| crystal | space group | case | functional | remark | result | experimental value |
|---|---|---|---|---|---|---|
| PbSi4C7 | P-6 | - | PBE+D3(BJ) | - | volume 13.4 Å³ per atom | - |
| Co2AlO4 | Imma | - | LAK | not the ground state | largest spin moment on one atom 3.020 μB | - |
| TaTiSn2O6 | Pmm2, #25 | +2% biaxial strain in the (001) plane, other dimensions held | DFT (PBEsol) | - | density of states within about 0.2 eV of the Fermi level 0.367 states/eV per atom; energy relative to the unstrained cell 10.93 meV/atom; mean in-plane stress, positive in tension 6.913 GPa | - |
| Rb3Ge3Br2ClI6 | Cm | -1.5% biaxial strain in the (001) plane | DFT (PBEsol) | - | lattice constant a 13.25 Å; lattice constant b 8.131 Å; lattice constant c 10.15 Å; density 4.357 g/cm³; mean distance to the nearest neighbour 2.859 Å; shortest distance from Br to its first shell of neighbours 2.540 Å | - |
| NiPdGe2 | Pmn21, #31 | - | DFT (PBEsol) | - | lattice constant a 3.485 Å; lattice constant b 5.574 Å; lattice constant c 5.989 Å; density 8.859 g/cm³; mean distance to the nearest neighbour 2.405 Å; shortest distance from Ni to its first shell of neighbours 2.412 Å | - |
| Y2Sc2InGa2N7 | Imm2 | - | DFT (PBE) | - | calculated smallest direct gap 1.180 eV | - |
| ReCrS6 | P4/m, #83 | on the lattice of MoReS6 | DFT (PBE) | doubtful | density of states within about 0.2 eV of the Fermi level 0.493 states/eV per atom | - |
| InGaAs2 | Aem2 | - | SCAN | - | calculated band gap 0.18 eV | Ga0.5In0.5As (alloy): band gap 0.8 eV (polycrystal, 100 K, direct, n = 5e16 to 2.5e18 cm-3, photoconductivity) |
| In2Ga2PSb3 | Amm2 | +0.8% biaxial strain in the (001) plane | DFT (PBEsol) | - | longest distance from In to its first shell of neighbours 2.834 Å; strain normal to the (001) plane -0.821 % | - |
| rock salt hafnium monocarbide | Fm-3m, #225 | - | revPBE | - | density of states within about 0.2 eV of the Fermi level 0.138 states/eV per atom | - |
| AlGaN2 | Pmc21, #26 | - | HSE06@PBE | - | calculated band gap 4.13 eV | - |
| tantala | Cmmm, #65 | started as Cmmm | HSE06@PBE | - | calculated smallest direct gap 4.597 eV | Ta2O5 (Amm2): band gap 4.0 eV (powder, diffuse reflectance) |
| tungsten triselenide | P4/nmm, #129 | - | DFT (PBE) | - | energy of formation 0.21 eV per atom | - |
| gallium(II) telluride | - | sheet | DFT (r2SCAN) | - | electron affinity 3.70 eV | - |
| SnPb2SeTe2 | Cm, #8 | - | MACE-MPA-0 (machine-learned potential) | - | energy of formation -0.42 eV per atom | - |
| Mo2W3TaN6 | P3m1, #156 | +1.6% biaxial strain in the (0001) plane, other dimensions held | DFT (PBEsol) | - | density of states within about 0.4 eV of the Fermi level 0.513 states/eV per atom; energy relative to the unstrained cell 13.08 meV/atom; mean in-plane stress, positive in tension 12.68 GPa | - |
| Sn2ScKO6 | P4/mmm, #123 | - | DFT (r2SCAN) | - | hole mass (harmonic mean over directions) 1.450 m_e | - |
| Li4HfCO6 | C2 | - | DFT (r2SCAN) | - | volume 10.8 Å³ per atom | - |
| FeB-type titanium monosilicide | Pnma, #62 | +2.25% biaxial strain in the (001) plane | DFT (r2SCAN) | - | calculated band gap 0.00 eV | unstrained TiSi (Pnma): band gap 0 eV (metallic, no gap) |
| In2MnFeO6 | P-6m2 | +2.25% shear strain between [0001] and [1-100] | CHGNet 0.3.0 (machine-learned potential) | - | energy relative to the unstrained cell 1.140 meV/atom; shear stress 1.329 GPa | - |
| SnSiC2 | P3m1 | - | DFT (PBE) | - | bulk modulus 152 GPa | - |
| cadmium silicon arsenide | P3m1, #156 | - | PET-MAD-S 1.6 (machine-learned potential) | - | energy of formation -0.02 eV per atom | CdSiAs2 (I-42d): formation enthalpy -74.5 kJ/mol |
| VZn2Ge2 | Imm2, #44 | - | DFT (PBEsol) | doubtful: the run may have ended in a false, metastable or unconverged electronic or spin state | net moment 0.20 μB per atom | - |
| rutile germania | - | -2% biaxial strain in the (001) plane | DFT (PBE) | - | lattice constant a 4.396 Å; lattice constant c 2.946 Å; density 6.102 g/cm³; mean distance to the nearest neighbour 1.900 Å; shortest distance from O to its first shell of neighbours 1.900 Å; longest distance from O to its first shell of neighbours 1.905 Å | unstrained GeO2 (tetragonal, P42/mnm): a = 4.4, c = 2.9 Å, density 6.3 g/cm³ |